Simulation summary

According to PBEsol, LaBi5Al2O12 [Cm] has an atomic volume of 14.7 Å3/atom.
At the LDA (VWN) level, a two-dimensional (2D) nanosheet of SnSe shows a calculated E$_{gap}$ of 0.87 eV.
Measurements on unstrained Na2MgSn (P63/mmc) find a = 5.049, c = 10.095 Å (single crystal, single-crystal X-ray diffraction). At the PBEsol level, Na2MgSn [P63/mmc] (+2% uniaxial strain along [0001]) shows a lattice parameter a of 5.013 angstrom, a unit cell dimension c of 10.16 angstrom, a ρ of 2.840 g cm⁻³, an average nearest-neighbor distance of 3.107 angstrom, a shortest center-to-vertex distance in the Mg coordination polyhedron of 2.894 angstrom and a largest Mg–ligand distance in the first coordination shell of 2.894 angstrom.
According to PBE+D3, orthorhombic MgGeN2 [Pna21] (+3% biaxial strain in the (100) plane) has an atomic volume of 12.6 Å3/atom.
According to r²SCAN+rVV10, MgGe2ZrO5 [P3m1] (+0.75% biaxial strain in the (0001) plane) (remark: doubtful) has a CBM effective mass of 0.68 m0.
According to PET-OMAD-S (machine-learned potential), trigonal VWTa$_4$C$_6$ [P3m1, #156] has a second-order elastic constant C$_{44}$ of 208.8 GPa.
According to r²SCAN+D3(BJ), Sb4S3Se3 [P21/m] (+1% biaxial strain in the (001) plane, other dimensions held) has an average nearest-neighbor distance of 2.562 angstrom, a shortest center-to-vertex distance in the Sb coordination polyhedron of 2.461 angstrom and a largest Sb–ligand distance in the first coordination shell of 3.512 angstrom.
In experiments on PbSO3 (P21/m), the volume is 14.77 Å³/atom (diffraction). According to r²SCAN, PbSO3 [P21/m] has an atomic volume of 14.7 Å3/atom.
According to PBE, tetragonal MgLi$_2$Sb [P4/mmm, #123] has a lowest zone-centre optic mode frequency (negative when imaginary) of 130.4 1/cm.
At the r²SCAN level, trigonal ZnSiCl$_6$ [P$\bar{3}$, #147] shows an enthalpy of formation of -1.13 eV per atom.
According to PBE+U, hexagonal FeEu$_3$C$_3$ [P6$_3$/m, #176] has a lattice parameter a of 7.785 angstrom and a unit cell dimension c of 5.266 angstrom.
At the r²SCAN level, orthorhombic SnGaLu [Imma, #74] shows a density of states N(E) averaged over approximately E$_F$ ± 0.2 eV of 0.466 states/eV per atom.